## S₂Se₂TaW, 2D slab
r2SCAN results
remark: doubtful
work function φ: 5.71 eV

## PbSi7 (I-42m)
GFN1-xTB (tight binding) results
mean atomic volume: 23.9 Å³/atom

## As₂PbS₄ (Pnma, no. 62), under 1.5 GPa
PBE results
unit cell dimension a: 9.129 angstrom
b lattice parameter: 3.735 angstrom
c-axis lattice parameter: 18.22 angstrom
D_calc: 5.189 g/cm³
average nearest-neighbor distance ⟨dNN⟩: 2.435 angstrom
minimum first-shell distance around As: 2.285 angstrom
experimental value: As2PbS4 (Pnma): a = 7.89, b = 4.19, c = 19.62 Å (diffraction, on the paper's own axes); As2PbS4 (sartorite, P21/c) at ambient pressure: density 5.05 g/cm³ (measured specific gravity)

## BaCrF₅ (P2₁2₁2₁, no. 19)
PBE+U results
mean atomic volume: 15.2 Å³/atom

## CFe₂Hf₂Ta₂ (I4̄m2, no. 119)
PBE results
calculated band gap on the k-point mesh, which may exceed the true gap (0 if below 0.1 eV): 0.00 eV

## InScAl2N4 (P3m1)
PET-MAD-S 1.6 (machine-learned potential) results
elastic stiffness coefficient c44: 56.25 GPa

## GaSe, sheet, +3% uniaxial strain in its plane, at right angles to a shortest lattice vector
PBE results
strain energy per atom: 5.594 meV atom⁻¹
uniaxial membrane stress (negative in compression): 1.867 N/m

## Al3InGaN5 (R3m)
r²SCAN+rVV10 results
heat of formation: -0.87 eV per atom